First-principles data

Compound & Space group & System & Functional & Remark & Mean atomic volume [Å^3/atom] & expt. \\
\hline
TiNiSi2 & P4/mmm & -0.75% biaxial strain in the (010) plane & SevenNet-l3i5 (machine-learned potential) & - & 12.8 & - \\
hcp Ni & - & spins alternating (0001) planes & DFT (PBE) & - & 10.9 & Ni (Fm-3m): volume 10.94 Å³/atom (293 K, diffraction) \\
Be2ZnCd3SSe5 & P3m1, No. 156 & - & PET-OMAD-S (machine-learned potential) & - & 22.7 & - \\
InAl2P3 & Imm2, No. 44 & - & GFN1-xTB (tight binding) & - & 23.0 & - \\
NiPt & P-6m2 & - & PET-OMat-S (machine-learned potential) & - & 13.5 & - \\
rutile MgF2 & P42/mnm, No. 136 & - & DFT (PBE) & - & 11.7 & volume 10.87 Å³/atom (diffraction) \\
Nb4C3Hf & P63/mmc, No. 194 & -3% biaxial strain in the (0001) plane & DFT (PBEsol) & - & 12.8 & - \\
LiSbZr2O6 & C2/m & - & DFT-LDA & - & 15.2 & - \\
cubic SrF2 & Fm-3m, No. 225 & - & DFT (PBE) & - & 16.7 & volume 15.54 Å³/atom (diffraction) \\
ZnCdW2O8 & P2, No. 3 & +1.6% uniaxial strain along [100] & SevenNet-l3i5 (machine-learned potential) & - & 12.5 & - \\
18R-ZnS & - & - & PET-OMat-S (machine-learned potential) & - & 20.2 & ZnS (8-layer polytype, P63mc): volume 19.71 Å³/atom (diffraction) \\
CoPd3Ni2Si3 & I-4m2 & - & r2SCAN meta-GGA & - & 14.2 & - \\
PdIn3 & I4/mmm, No. 139 & - & SevenNet-l3i5 (machine-learned potential) & - & 22.1 & - \\
B2 NiAl & Pm-3m & - & r2SCAN meta-GGA & - & 11.7 & volume 11.96 Å³/atom (diffraction) \\
cubic diamond (C) & - & +1.5% biaxial strain in the (111) plane & PET-OMat-S+D3(BJ) (machine-learned potential) & - & 5.8 & unstrained C (Fd-3m): volume 5.67 Å³/atom (diffraction) \\
GdTiGe & I4/mmm & -2% biaxial strain in the (001) plane & DFT (PBEsol) & - & 20.1 & unstrained GdTiGe (I4/mmm): volume 21.33 Å³/atom (diffraction) \\
ScVZn2 & P4/mmm, No. 123 & spins ferromagnetic & SCAN & doubtful & 16.2 & - \\
rock-salt VC & Fm-3m, No. 225 & +2% biaxial strain in the (001) plane & rev-vdW-DF2 & - & 9.2 & unstrained VC (Fm-3m): volume 9.14 Å³/atom (diffraction) \\
Rb2Te & P63/mmc, No. 194 & - & revPBE+D3(BJ) & - & 41.7 & - \\
KNaO & F-43m & at 15 GPa & DFT (PBE) & - & 14.7 & - \\
Fe2CoNi & P4mm, No. 99 & - & DFT (PBEsol) & - & 10.8 & - \\
NaSrP & P-62m & - & PET-MAD-S 1.6 (machine-learned potential) & - & 25.3 & - \\
ordered WS0.5Se1.5 & C2/m, No. 12 & +2% biaxial strain in the (100) plane & r2SCAN+D3(BJ) & - & 20.5 & - \\
Mn2PCl & P3m1, No. 156 & spins alternating (11-20) planes & DFT (PBEsol) & - & 14.4 & - \\
D022 NbAl3 & I4/mmm & +1.2% uniaxial strain along [001] & r2SCAN meta-GGA & - & 15.9 & - \\
ordered In0.75Ga0.25N & P3m1, No. 156 & - & DFT (PBEsol) & - & 14.5 & - \\
PbAl2TiO6 & R32 & at 6 GPa & r2SCAN meta-GGA & - & 10.0 & - \\
PbSnSTe & Pmm2, No. 25 & +0.5% biaxial strain in the (001) plane & DFT (PBE) & - & 32.4 & - \\
Pr2SnAu2 & P4/mbm & - & PET-OMat-S (machine-learned potential) & - & 26.3 & - \\
β-Sn & - & - & PET-MAD-S 1.6 (machine-learned potential) & - & 27.6 & volume 27.06 Å³/atom (298 K, diffraction) \\
Li2PdIn & F-43m & -1% uniaxial strain along [111] & RPBE & - & 17.2 & - \\
Y3TiO6 & P-62m, No. 189 & +2% biaxial strain in the (0001) plane & r2SCAN meta-GGA & - & 17.5 & - \\